DFT results

HSE06 gives GaAl3N4 in P3m1 (-0.75% uniaxial strain along [0001]) a calculated minimum vertical band gap of 4.802 eV. In experiments on Al0.75Ga0.25N (alloy, wurtzite, P63mc), the band gap is 5.25 eV (film, 300 K, deep-UV photoluminescence).
PBEsol predicts that KNa2Au3SbP in R3m (remark: without LO-TO splitting) has a top zone-centre optical mode of 329 cm-1.
r2SCAN predicts that Cs2TiBr4Cl2 in I4/mmm (lattice fixed to that of Rb2TiBr4Cl2) (remark: without LO-TO splitting) has a top zone-centre optical mode of 342 cm-1.
TM predicts that SnHgS2 in C2 has a volume per atom of 23.2 Å³ per atom.
PBEsol gives ScGaSb2S6 in Pm a calculated density of 3.846 g/cm^3, an average nearest-neighbor distance ⟨dNN⟩ of 2.458 angstrom, a length of lattice vector a of 6.252 angstrom, a b-axis length of 3.646 angstrom, a unit-cell parameter c of 10.86 angstrom and an average Sb-site bond length (6 nearest neighbors) of 2.801 angstrom.
HSE06+BSE predicts that Sr2MoWO8 in I-4 has a lowest direct exciton binding energy of 1.950 eV, an excitation energy of the lowest-lying bright excitonic state of 4.460 eV and an index of refraction at 589 nm (excitons included) of 1.967.
PET-OMat-S (machine-learned potential) gives CsKRb2Mg4Sb4 in I4mm a volume per atom of 35.1 Å³ per atom.
r2SCAN gives Zr3MoRu2 in P4/mmm a volume per atom of 17.7 Å³ per atom.